Calculated properties

| Formula | Space group | Case | experiment | Method | Result |
|---|---|---|---|---|---|
| zinc-blende CdSe | F-43m | - | band gap 1.7 eV (zincblende, 300 K) | GW (G₀W₀@PBEsol) | calculated smallest direct gap 1.208 eV |
| beta-SiC | - | uniaxial strain ε = +2.4% along [110] | unstrained SiC (F-43m): volume 10.35 Å³/atom (diffraction) | MS2 | volume 10 Å³/atom |
| fcc Pd | - | +2.25% shear, axes [110] and [001] | unstrained Pd (Fm-3m): band gap 0 eV (a metal, no gap) | PBE | calculated band gap 0.0 eV |
| vacancy-ordered double perovskite Rb2SnCl6 | - | under 1.5 GPa pressure | Rb2SnCl6 (Fm-3m) at ambient pressure: optical gap 4.42 eV (powder, diffuse reflectance) | HSE06@PBE | calculated band gap 3.7 eV |